First-principles data

## CSi2Sn5 [P3m1], at 8 GPa
PET-OMAD-S (machine-learned potential) results
average volume per atom: 22.9 Å3/atom

## CaMnO6Si2 [R-3]
r2SCAN+rVV10 results
average volume per atom: 12.5 Å3/atom
experiment: CaMnO6Si2 (C2/c): volume 11.65 Å³/atom (diffraction)

## AsB2In3Sb4 [R3m]
PET-OMAD-S (machine-learned potential) results
remark: doubtful: the cell isn't fully relaxed
average volume per atom: 26.0 Å3/atom

## Hf-Zr compound HfZr4 [Immm]
rev-vdW-DF2 results
average volume per atom: 22.8 Å3/atom

## Mg3ZnSi2O8 [R-3m]
SevenNet-l3i5 (machine-learned potential) results
average volume per atom: 9.8 Å3/atom

## Cu-Ag compound CuAg3 [Pm-3m]
rMS-RPBEl results
average volume per atom: 15.9 Å3/atom

## AlP3 (aluminum phosphide) [R-3m]
PET-MAD-S 1.6 (machine-learned potential) results
average volume per atom: 17.2 Å3/atom

## CNTiV [P4/nmm]
BEEF-vdW results
average volume per atom: 9.4 Å3/atom

## Ga3AlP4 (gallium aluminum phosphide) [Amm2]
DFT-PBEsol results
average volume per atom: 20.2 Å3/atom

## In2Ga3NAs4 [R3m], +3% biaxial strain in the (0001) plane
PET-OMat-S (machine-learned potential) results
average volume per atom: 24.3 Å3/atom

## Ir-Pt-Ni-Al compound Ir2PtNiAl2 [P4mm]
vdW-DF2 results
average volume per atom: 14.8 Å3/atom

## V-Fe-W compound V4FeW3 [Im-3m]
DFT-r2SCAN results
average volume per atom: 13.8 Å3/atom

## HfS3Te3TiZr [P1]
r2SCAN+D3(BJ) results
average volume per atom: 26.2 Å3/atom

## YZr2N3 (yttrium zirconium nitride) [I4/mmm], -1% biaxial strain parallel to (001)
DFT-HSE06 results
average volume per atom: 12.4 Å3/atom

## C4Nb2SiTi [P3m1], uniaxial strain ε = +1.6% along [11-20]
DFT-PBEsol results
average volume per atom: 12.7 Å3/atom

## Hf3ScTi4Sb4 (hafnium scandium titanium antimonide) [I4mm]
DFT-PBEsol results
average volume per atom: 19.7 Å3/atom

## Ti2W3 [R-3m]
optB88-vdW results
average volume per atom: 16.0 Å3/atom

## Al2As3PSr3 [C2]
DFT-PBEsol results
average volume per atom: 25.7 Å3/atom

## Y2BiO2 [I4/mmm], -1.2% biaxial strain in the (100) plane
DFT-HSE06 results
average volume per atom: 19.8 Å3/atom

## RhCu4 [I4/m]
MACE-MPA-0 (machine-learned potential) results
average volume per atom: 12.5 Å3/atom

## RhSi2 (rhodium silicide) [Fm-3m]
HISS results
average volume per atom: 14.6 Å3/atom

## V-Pt compound VPt4 [I4/m]
DFT-r2SCAN results
average volume per atom: 14.8 Å3/atom

## gamma-AlTi [P4/mmm]
DFT-PBEsol results
average volume per atom: 15.8 Å3/atom

## Na2O (sodium oxide) [Pnma]
DFT-r2SCAN results
average volume per atom: 12.9 Å3/atom
experiment: Na2O (Fm-3m): volume 14.25 Å³/atom (diffraction)